Within r2SCAN+rVV10, cubic V3Mn4Al [Im-3m, cubic] is found to have a volume of 13 Å³ per atom. Within r2SCAN meta-GGA, orthorhombic TiFe7 [Pmmm, orthorhombic] is found to have a volume of 12 Å³ per atom. Experiment gives Ca2Ge7O16 (P-4b2) a volume of 11.92 Å³/atom (295 K, diffraction). Within r2SCAN meta-GGA, tetragonal Ca2Ge7O16 [P-4b2, tetragonal] is found to have a volume of 12 Å³ per atom. CaGa2Te4 [Cccm] was studied in r2SCAN+rVV10, where its volume equals 31 Å³ per atom. Within r2SCAN meta-GGA, hexagonal HoFe2Al [P6_3/mmc, hexagonal] is found to have a volume of 16 Å³ per atom. rhombohedral GeSb2S4 [R3m, rhombohedral] was studied in r2SCAN+rVV10, where its volume equals 23 Å³ per atom. Within r2SCAN+rVV10, tetragonal Sc5Bi4Se [I4/mmm, tetragonal] is found to have a volume of 26 Å³ per atom. Within r2SCAN meta-GGA, orthorhombic MnFe4 [Fmmm, orthorhombic] is found to have a volume of 12 Å³ per atom. trigonal HoCrTeO6 [P-31c, trigonal] was studied in r2SCAN+U, where its volume equals 12 Å³ per atom. When BaTm2NiO5 (Pnma) is measured, the volume is 13.37 Å³/atom (diffraction). Within r2SCAN meta-GGA, BaTm2NiO5 [Pnma] is found to have a volume of 13 Å³ per atom. Within r2SCAN meta-GGA, orthorhombic MgSnO3 [Pnma, orthorhombic] is found to have a volume of 11 Å³ per atom. Within r2SCAN meta-GGA, orthorhombic Co2Pd [Pnma, orthorhombic] is found to have a volume of 12 Å³ per atom. tetragonal AgBSe2 [I-42d, tetragonal] was studied in r2SCAN meta-GGA, where its volume equals 19 Å³ per atom. Within r2SCAN meta-GGA, tetragonal La4SnTe3 [I4/mmm, tetragonal] is found to have a volume of 35 Å³ per atom. orthorhombic HfGe [Pnma, orthorhombic] was studied in r2SCAN+rVV10, where its volume equals 18 Å³ per atom. Within r2SCAN+rVV10, tetragonal Fe5GeB2 [I4/mcm, tetragonal] is found to have a volume of 10 Å³ per atom. In experiments on Sr2NCl (R-3m), the volume is 22.81 Å³/atom (diffraction). Within HSE06+D3, rhombohedral Sr2NCl [R-3m, rhombohedral] is found to have a volume of 22 Å³ per atom. In the lab, Mg3Ni2Ga (Fd-3m) shows a volume of 15.80 Å³/atom (293 K, diffraction). cubic Mg3Ni2Ga [Fd-3m, cubic] was studied in r2SCAN meta-GGA, where its volume equals 15 Å³ per atom. Within r2SCAN+rVV10, Tl3BSe2S [P21/m] is found to have a volume of 26 Å³ per atom. Experimentally, Ru2Ge3 (P-4c2) has a volume of 14.76 Å³/atom (diffraction). tetragonal Ru2Ge3 [P-4c2, tetragonal] was studied in r2SCAN meta-GGA, where its volume equals 15 Å³ per atom. Experimentally, Ba2SnO4 (I4/mmm) has a volume of 16.17 Å³/atom (diffraction). Within HSE06 hybrid DFT, Ruddlesden-Popper Ba2SnO4 [I4/mmm, tetragonal] is found to have a volume of 16 Å³ per atom. Within r2SCAN meta-GGA, cubic Mn12Os17 [I-43m, cubic] is found to have a volume of 13 Å³ per atom. Within r2SCAN meta-GGA, Ni3Ge2 [Pnma] is found to have a volume of 12 Å³ per atom. In experiments on La7Ni16 (I-42m), the volume is 17.06 Å³/atom (diffraction). La7Ni16 [I-42m] was studied in r2SCAN meta-GGA, where its volume equals 16 Å³ per atom.